Calculated properties

Within r²SCAN, NaScAg2Cl6 [#146] is found to have a formation energy from the elements of -1.65 eV/atom.

Within BLYP, MgSc2In [#225] is found to have a formation energy from the elements of -0.26 eV/atom.

MgCd2ZnSe4 [#160] was studied in DFT-LDA, where its formation energy from the elements equals -0.72 eV/atom.

Sr2CdPbTe4 [#10] was studied in PET-OMAD-S (machine-learned potential), where its formation energy from the elements equals -0.97 eV/atom.

Within SevenNet-0 (machine-learned potential), ZrV2B2 [I4/mmm] is found to have a formation energy from the elements of -0.65 eV/atom.

La2CuZnN [#123] was studied in LAK (remark: doubtful: it includes the strain energy of another functional's geometry), where its formation energy from the elements equals -0.58 eV/atom.

Within GGA-PBEsol, Ca4NiPt3Ga2 [#8] is found to have a formation energy from the elements of -0.79 eV/atom.

NbNi2Sn [Fm-3m] was studied in RPA@PBEsol (remark: doubtful: it includes the strain energy of another functional's geometry), where its formation energy from the elements equals -0.26 eV/atom.

Si4Ge3Sn [#8] was studied in HSE, where its formation energy from the elements equals 0.17 eV/atom.

Within DFT-LDA, BeHgS2 [P-4m2] is found to have a formation energy from the elements of -0.67 eV/atom.

Within SCAN, Hg2Cd4SeTe5 [#156] (remark: doubtful: it includes the strain energy of another functional's geometry) is found to have a formation energy from the elements of -0.40 eV/atom.

Be3Zn2O5 [#160] was studied in r²SCAN, where its formation energy from the elements equals -2.28 eV/atom.

FeCo3 [#166] was studied in r²SCAN, where its formation energy from the elements equals -0.01 eV/atom.

Within PET-OMAD-S (machine-learned potential), Mg2CdHgS2Se2 [#25] is found to have a formation energy from the elements of -0.85 eV/atom.

Within HSE, FrPb2F5 [#139] is found to have a formation energy from the elements of -2.44 eV/atom.

Within mBEEF, Zn2Y [Fd-3m] is found to have a formation energy from the elements of -0.39 eV/atom. In the lab, Zn2Y (Imma) shows a formation enthalpy of -143.8 kJ/mol (powder, 298 K, zinc vapour pressure by dew point).